Crystal	Space group	Case	observed	Method	Remark	Result
Ge2 Se1 Te1	R-3m	at a pressure of 1 GPa	-	B3LYP	-	theoretical smallest direct gap 1.065 eV
Ba1 O2 S1 Ti1	Pmm2	ε_biax = -0.8% in the (010) plane	-	PBEsol	-	average volume per atom 17.1 Å3/atom
niobium	Fm-3m	-	-	SCAN	doubtful: the cell is unstable against strain in DFT	elastic stiffness coefficient c11 -37.96 GPa; elastic stiffness coefficient c12 282.6 GPa; elastic stiffness coefficient c44 -72.39 GPa
Cd1 Mg3 O4	C2/m	cell parameters taken from Mg3ZnO4	-	PBEsol	-	theoretical smallest direct gap 3.232 eV
InGaS2	R3m	-	-	HSE06@PBE	-	theoretical smallest direct gap 1.647 eV
Se2 Te5 Zn7	R3m	ε_biax = -0.8% in the (0001) plane	-	PBE	-	average volume per atom 27.5 Å3/atom
alpha-tin	-	under uniaxial strain of +3% in the [111] direction, other dimensions fixed	-	PBEsol	-	average nearest-neighbor distance ⟨dNN⟩ 2.848 Å; shortest Sn–X distance (X in the first shell) 2.848 Å; maximum distance from Sn to its first-shell neighbors 2.870 Å
Ba1 O6 Pb2 Sr1	Cmmm	-	-	PBE	without LO-TO splitting	highest phonon wavenumber at q = 0 (without LO–TO splitting) 553 cm⁻¹
Hf2ZrBC2	P3m1	+1% uniaxial strain along [0001]	-	PBEsol	-	D(E) averaged from about 0.2 eV below to about 0.2 eV above EF 0.234 states/eV per atom
Ca2 Li1 Mg1	Fm-3m	ε_biax = -1.5% in the (001) plane	-	PET-OMAD-S (machine-learned potential)	-	average volume per atom 30.0 Å3/atom
S6 Sn2 V1	P-3m1	-	-	LDA	-	D(E) averaged from about 0.2 eV below to about 0.2 eV above EF 0.305 states/eV per atom; DOS spin polarization near EF 84.25 %; maximum atom-resolved spin moment 1.393 μB
Co2 Sb2 Ti1 Zr1	P-4m2	-	-	BLYP	-	average volume per atom 18.9 Å3/atom
Sr2HfNbO6	P4/mmm	-	-	MACE-MPA-0 (machine-learned potential)	-	elastic stiffness coefficient c44 63.42 GPa
Cd1 Mg1 Se4 Zn2	Cm	-	-	SevenNet-0 (machine-learned potential)	-	bulk modulus 50 GPa
GaAl3P2As2	Pm	+2.4% uniaxial strain along [001], other dimensions held	-	LDA	-	theoretical bandgap 1.06 eV
CaPd2P2	I4/mmm	-	-	optB88-vdW	without LO-TO splitting	highest phonon wavenumber at q = 0 (without LO–TO splitting) 428 cm⁻¹
Ca2 Hf1 Mn1 O6	Fm-3m	-	-	r2SCAN	-	theoretical k-mesh bandgap (can be wider than the actual bandgap, values under 0.1 eV given as 0) 2.65 eV
cubic Ag2O	Pn-3m	-	highest zone-centre phonon 540 cm⁻¹ (powder, 300 K, far-infrared absorption)	PBEsol	without LO-TO splitting	highest phonon wavenumber at q = 0 (without LO–TO splitting) 568 cm⁻¹
Hf1 O8 Zr3	Pmm2	ε_[010] = +2%, uniaxial	-	PBEsol	-	elastic strain energy 3.038 meV/atom; applied uniaxial stress (σ > 0 for tension) 4.578 GPa
dicobalt germanide	Pnma	-	-	PBE	-	average volume per atom 11.6 Å3/atom
Ag1 I2 In1	-	ultrathin sheet	-	LAK	doubtful: the k-points may have missed a band edge, or a crossing of bands	average electron effective mass 0.55 m_0
Al1 Bi2 Fe1 O6	R-3	+2% equibiaxial strain in (0001), other strain components zero	-	PBEsol	-	net magnetic moment μ 0.50 Bohr magnetons per atom
Y2Ni3PCl	R3m	-	-	MACE-MPA-0 (machine-learned potential)	doubtful: it relaxed to a cell whose proportions differ from the given one's by over 8%	average volume per atom 17.9 Å3/atom
Co4 Mn1 Ni3	P-4m2	-	-	PET-OMat-S (machine-learned potential)	-	minimum optical phonon frequency ω_min at the Γ point (imaginary modes negative) 146.0 cm⁻¹
ZrTiN2	P-6m2	-1.5% biaxial strain in the (0001) plane	-	PET-MAD-S 1.6 (machine-learned potential)	-	average volume per atom 10.5 Å3/atom
Au1 Ge1 Sc1	P42/mmc	-	-	PBEsol	-	D(E) averaged from about 0.4 eV below to about 0.4 eV above EF 0.641 states/eV per atom; energy relative to the F-43m ordering 340.9 meV/atom
Bi2 Ge2 Te5	Cm	-	-	PET-MAD-S 1.6 (machine-learned potential)	without LO-TO splitting	highest phonon wavenumber at q = 0 (without LO–TO splitting) 166 cm⁻¹
Cd1 Mg1 S1 Te1	P3m1	ε_biax = +3% in the (0001) plane	-	PET-OMAD-S (machine-learned potential)	without LO-TO splitting	highest phonon wavenumber at q = 0 (without LO–TO splitting) 332 cm⁻¹
C2 Cr4 Si1 Zn1	P-6m2	+1.6% equibiaxial strain in (0001), other strain components zero	-	PBEsol	-	theoretical bandgap 0.00 eV
B2 La4 N5	C2/m	ε_[100] = +0.8%, uniaxial	-	PBEsol	-	D(E) averaged from about 0.4 eV below to about 0.4 eV above EF 0.142 states/eV per atom; elastic strain energy 0.636 meV/atom; applied uniaxial stress (σ > 0 for tension) 1.775 GPa
PZT 50/50	P4mm	ε_[110] = +1%, uniaxial	-	PBEsol	-	average volume per atom 13.5 Å3/atom
Mn2 O4 Sr1	C2/c	-	-	PBE	doubtful	directionally averaged hole effective mass (harmonic mean) 2.310 m_0